DFT results

According to TM, InAl2PAs2 (space group I-4m2) (-1% uniaxial strain along [110]) has a mean atomic volume of 23 Å^3/atom. According to MACE-MPA-0 (machine-learned potential), K6Au4BrCl (space group I4/mmm) has a mean atomic volume of 31 Å^3/atom. According to PET-OMat-S (machine-learned potential), fluorite-type cobalt disilicide (space group Fm-3m) has a mean atomic volume of 13 Å^3/atom. Measurements on it find a volume of 12.87 Å³/atom (diffraction). According to PET-OMat-S (machine-learned potential), Mg2NbPd3 (space group P4/mmm) has a mean atomic volume of 16 Å^3/atom. According to HSE12s, Ta<sub>3</sub>In (space group Pm-3n) has a mean atomic volume of 19 Å^3/atom. According to HSE06 hybrid DFT, Mg<sub>4</sub>Mn<sub>4</sub>Si<sub>3</sub>Ge (space group I4mm) (remark: not the ground state; doubtful) has a mean atomic volume of 18 Å^3/atom. According to SCAN0, Li<sub>2</sub>AcInSe<sub>3</sub>S (space group Cm) has a mean atomic volume of 24 Å^3/atom. According to N12, MgY2Ag (space group P4mm) has a mean atomic volume of 25 Å^3/atom. According to DFT (PBEsol), HfW<sub>2</sub>TiO<sub>8</sub> (space group Cmmm) has a mean atomic volume of 11 Å^3/atom. According to DFT (PBEsol), TiGe3C4 (space group R3m) has a mean atomic volume of 12 Å^3/atom. According to r2SCAN+D3(BJ), CdHgTe<sub>2</sub> (space group Pmn2<sub>1</sub>) has a mean atomic volume of 35 Å^3/atom. At the DFT-LDA level, PtNi (space group R-3m) (+0.5% biaxial strain in the (11-20) plane) shows a mean atomic volume of 13 Å^3/atom. According to DFT-LDA, HfCuGaAl (space group Pmmm) has a mean atomic volume of 15 Å^3/atom. According to r2SCAN meta-GGA, InGa<sub>3</sub>N<sub>3</sub>As (space group P3m1) has a mean atomic volume of 15 Å^3/atom. At the DFT-LDA level, ZrTiAs (space group I4/mmm) shows a mean atomic volume of 17 Å^3/atom. According to HSE06+D3, tin tetrachloride (space group I-42m) has a mean atomic volume of 34 Å^3/atom. At the SevenNet-0 (machine-learned potential) level, Ga<sub>4</sub>PAs<sub>2</sub>Sb (space group I-4) (-3% uniaxial strain along [110]) shows a mean atomic volume of 24 Å^3/atom. At the BEEF-vdW level, TaNb<sub>3</sub>Ni<sub>2</sub> (space group Amm2) (-1.6% biaxial strain in the (100) plane) shows a mean atomic volume of 16 Å^3/atom. According to HSE06 hybrid DFT, GeSiO<sub>4</sub> (space group I-4) has a mean atomic volume of 16 Å^3/atom. At the DFT-LDA level, orthorhombic AgCNS shows a mean atomic volume of 18 Å^3/atom. As measured, AgCNS (Pnnm) has a volume of 20.16 Å³/atom (diffraction). According to HSE06 hybrid DFT, ZrFeRhGa (space group F-43m) (+0.75% biaxial strain in the (001) plane) has a mean atomic volume of 15 Å^3/atom. According to SevenNet-0 (machine-learned potential), In<sub>2</sub>B<sub>2</sub>AsBi<sub>3</sub> (space group C2) (remark: doubtful: it relaxed to a cell whose proportions differ from the given one's by over 8%) has a mean atomic volume of 25 Å^3/atom. At the DFT (PBEsol) level, MoNi (space group Pmma) shows a mean atomic volume of 13 Å^3/atom. According to HSE06 hybrid DFT, InGa<sub>2</sub>AlSb<sub>4</sub> (space group Amm2) (-3% biaxial strain in the (100) plane) has a mean atomic volume of 29 Å^3/atom. According to MACE-MPA-0 (machine-learned potential), CsAgSn<sub>2</sub>O<sub>3</sub> (space group C2) has a mean atomic volume of 25 Å^3/atom. According to PBEsol+D3, rock salt magnesium selenide has a mean atomic volume of 20 Å^3/atom. According to HSE06 hybrid DFT, K<sub>3</sub>Y<sub>2</sub>LuTe<sub>6</sub> (space group C2/m) has a mean atomic volume of 35 Å^3/atom. According to optB86b-vdW, IrAg<sub>7</sub> (space group Fm-3m) has a mean atomic volume of 17 Å^3/atom. According to DFT (PBEsol), anatase titanium dioxide (-1% biaxial strain in the (100) plane) has a mean atomic volume of 11 Å^3/atom. In the lab, unstrained TiO2 (I41/amd) shows a volume of 11.37 Å³/atom (298 K, diffraction). According to r2SCAN+rVV10, FeIn<sub>3</sub> (space group P4<sub>2</sub>/mnm) has a mean atomic volume of 21 Å^3/atom. At the PBEsol+D3(BJ) level, LaLiO2 (space group R-3m) shows a mean atomic volume of 17 Å^3/atom. According to BEEF-vdW, YHfPt<sub>4</sub>Zn<sub>2</sub> (space group P-6m2) has a mean atomic volume of 18 Å^3/atom.